SevenNet-0 (machine-learned potential) run on KPbTa2O6 (Fm-3m) finished: atomic volume = 13.4 Å3/atom
SG4 run on tetragonal ordered RbO4I0.5Br0.5 (I-4m2), under 5 GPa pressure finished: atomic volume = 16.7 Å3/atom
PET-MAD-S 1.6 (machine-learned potential) run on trigonal RbMgBiCl6 (P312), under 3 GPa pressure finished: atomic volume = 27.8 Å3/atom
r²SCAN run on monoclinic Rh2BiAsS2 (P21) finished: atomic volume = 18.1 Å3/atom
MACE-MPA-0 (machine-learned potential) run on TaNb2Co8Al (R3m), +1% uniaxial strain along [0001] finished: atomic volume = 12.5 Å3/atom
r²SCAN run on L12 TiIr3 (Pm-3m), at 6 GPa finished: atomic volume = 14.0 Å3/atom [lab value: TiIr3 (Pm-3m) at ambient pressure: volume 14.21 Å³/atom (diffraction)]
r²SCAN run on BaGe7P12 (R-3), -1% biaxial strain in the (0001) plane finished: atomic volume = 21.5 Å3/atom
SG4 run on Ga3Sc5N7P (P3m1) finished: atomic volume = 14.0 Å3/atom
rMS-RPBEl run on tetragonal NbRu2Al3 (P4/mmm) finished: atomic volume = 14.5 Å3/atom
GGA-PBEsol run on monoclinic ordered Cd2Ge0.5Si0.5O4 (P2/m), (010) in-plane biaxial strain of +2.4% finished: atomic volume = 11.5 Å3/atom
GGA-PBEsol run on post-spinel CaV2O4 finished: atomic volume = 10.2 Å3/atom [lab value: volume 10.54 Å³/atom (diffraction)]
GAM run on orthorhombic Ca2CdPBi (Cmc21), uniaxial strain ∥ [100]: -2.25% finished: atomic volume = 28.4 Å3/atom
HISS+SOC run on Nb (Im-3m), +0.8% biaxial strain in the (110) plane finished: atomic volume = 18.0 Å3/atom [lab value: unstrained Nb (Im-3m): volume 18.56 Å³/atom (diffraction)]
BEEF-vdW run on TiWNiAl5 (P2) finished: atomic volume = 14.8 Å3/atom
r²SCAN run on orthorhombic CaRuCuSi2 (F222), I-4m2 ordering finished: atomic volume = 16.3 Å3/atom
HSE06+D3 run on orthorhombic In2Te3 (Cmc21), (001) in-plane biaxial strain of +0.5% finished: atomic volume = 34.4 Å3/atom [lab value: unstrained In2Te3 (F-43m): volume 35.18 Å³/atom (diffraction)]
r²SCAN+rVV10 run on rhombohedral Sc2Rh4ZnSn (R-3m) finished: atomic volume = 15.4 Å3/atom
PET-OMat-S (machine-learned potential) run on monoclinic Ti5NbC2 (Pm) finished: atomic volume = 14.7 Å3/atom
HSE run on trigonal Ta3MoN2 (P3m1), (0001) in-plane biaxial strain of +1.5% finished: atomic volume = 13.2 Å3/atom
r²SCAN run on orthorhombic Hg3BeS2Se2 (Cmm2) finished: atomic volume = 24.3 Å3/atom
MACE-MPA-0 (machine-learned potential) run on rhombohedral Mo7Rh6 (R-3m) finished: atomic volume = 15.0 Å3/atom
PET-OMat-S (machine-learned potential) run on cubic MoPt12 (Im-3) finished: atomic volume = 16.1 Å3/atom
GGA-PBEsol run on orthorhombic ordered Ga0.4Al0.6P0.2As0.8 (Imm2) finished: atomic volume = 22.3 Å3/atom
r²SCAN run on tetragonal Ca6Mg2CN (P4/mmm), under 1 GPa pressure finished: atomic volume = 25.7 Å3/atom